Simulation summary

| Compound | Space group | System | Theory | Remark | Highest zone-center phonon frequency [cm⁻¹] | experiment |
|---|---|---|---|---|---|---|
| Se1 Sn3 Te2 | P-3m1 | (0001) biaxial strain, ε = -2.25% | GGA-PBE | without LO-TO splitting | 141 | - |
| C1 N1 Nb1 Zr1 | P4/mmm | ε_[001] = -1%, uniaxial | vdW-DF-cx | without LO-TO splitting | 594 | - |
| Al4N3P | P-43m | - | r²SCAN | without LO-TO splitting | 603 | - |
| Ge1 O4 Zr1 | I-4m2 | - | MACE-MPA-0+D3(BJ) (machine-learned potential) | without LO-TO splitting | 697 | Ge1 O4 Zr1 (I41/a): highest zone-centre phonon = 802 cm⁻¹ (powder, Raman spectroscopy) |
| Pt1 S2 | P-3m1 | - | rev-vdW-DF2 | without LO-TO splitting | 333 | Pt1 S2 (P-3m1): highest zone-centre phonon = 343 cm⁻¹ (film, Raman) |
| Hf1 S2 | - | nanosheet, both in-plane lattice constants changed by +2.25% | GGA-PBEsol | without LO-TO splitting | 311 | - |
| lonsdaleite (C) | P63/mmc | (0001) biaxial strain, ε = -1% | GGA-PBE | without LO-TO splitting | 1332 | unstrained C (diamond, Fd-3m): highest zone-centre phonon = 1332 cm⁻¹ (single crystal, T2g, Raman) |
| C2 Ta1 Y1 | R-3m | - | GGA-PBEsol | without LO-TO splitting | 676 | - |
| Zr2S3Se | P3m1 | - | GFN1-xTB (tight binding) | doubtful: it relaxed to a cell whose proportions differ from the given one's by over 8%; without LO-TO splitting | 330 | - |
| beta-NiAl | - | at 1.5 GPa | DFT-LDA | without LO-TO splitting | 314 | - |
| Ga1 In1 N2 | R-3m | at 8 GPa | GGA-PBEsol | without LO-TO splitting | 595 | - |
| N4 Nb1 O4 Ta3 | Cm | - | MACE-MPA-0 (machine-learned potential) | without LO-TO splitting | 924 | - |
| Be1 Na1 Sb1 | P63/mmc | (0001) biaxial strain, ε = -2.4% | GGA-PBEsol | without LO-TO splitting | 589 | - |
| Al1 Co2 Ta1 | P4/mmm | - | r²SCAN | without LO-TO splitting | 358 | - |
| hcp Sn | P63/mmc | - | PET-OMat-S (machine-learned potential) | without LO-TO splitting | 89 | Sn (beta-Sn, body-centred tetragonal, I41/amd): highest zone-centre phonon = 125.1 cm⁻¹ (300 K, Raman scattering) |
| quartz (SiO2) | P3121 | (0001) biaxial strain, ε = +2% | PET-OMat-S+D3(BJ) (machine-learned potential) | without LO-TO splitting | 1129 | unstrained SiO2 (P3221): highest zone-centre phonon = 1157 cm⁻¹ (1.5 K, infrared reflectivity fit) |
| Co1 Ge1 Mo1 | P-62m | - | MACE-MPA-0 (machine-learned potential) | without LO-TO splitting | 265 | - |
| Ge1 S4 Sb2 | I-4m2 | - | PET-MAD-S 1.6 (machine-learned potential) | without LO-TO splitting | 228 | - |
| Ir1 Ni6 Pt1 Si8 | Pm | - | PET-OMat-S (machine-learned potential) | without LO-TO splitting | 431 | - |
| Mo1 N2 Ti1 | R-3m | - | GGA-PBE | without LO-TO splitting | 576 | - |
| Pt2CuAl | P4/mmm | +2.4% uniaxial strain along [001] | MACE-MPA-0 (machine-learned potential) | without LO-TO splitting | 237 | - |
| Cd2ZnTe3 | Imm2 | -1% biaxial strain in the (010) plane | PET-MAD-S 1.6 (machine-learned potential) | without LO-TO splitting | 176 | - |
| Ba3 Fe2 O5 Se1 | P4/mmm | - | MACE-MPA-0 (machine-learned potential) | without LO-TO splitting | 626 | - |
| As4 Ga1 In4 N1 | I-4m2 | - | PET-OMAD-S (machine-learned potential) | without LO-TO splitting | 391 | - |
| C2 Hf1 Si1 | P3m1 | - | PET-OMat-S (machine-learned potential) | without LO-TO splitting | 802 | - |
| Cd2 S1 Se1 | P4/mmm | [001] axis strained by +1.6%, remaining dimensions unchanged | PBEsol+SOC | without LO-TO splitting | 184 | - |
| F1 I1 Pb1 | - | nanosheet, both in-plane lattice constants changed by +0.75% | SevenNet-l3i5 (machine-learned potential) | without LO-TO splitting | 251 | - |
| Cs1 In1 O1 S1 | Pmm2 | - | MACE-MPA-0 (machine-learned potential) | without LO-TO splitting | 334 | - |
| Ca1 O6 Pb1 Zr2 | Pmm2 | - | MACE-MPA-0 (machine-learned potential) | without LO-TO splitting | 713 | - |
| Ge3 Si1 | P3m1 | (0001) biaxial strain, ε = +2.4% | rev-vdW-DF2 | without LO-TO splitting | 357 | - |
| S8 Sn1 Ti2 W1 | C2/m | - | PET-MAD-S 1.6 (machine-learned potential) | without LO-TO splitting | 388 | - |
| L12 AuCu3 | Pm-3m | [001] axis strained by +3%, remaining dimensions unchanged | r²SCAN | without LO-TO splitting | 209 | - |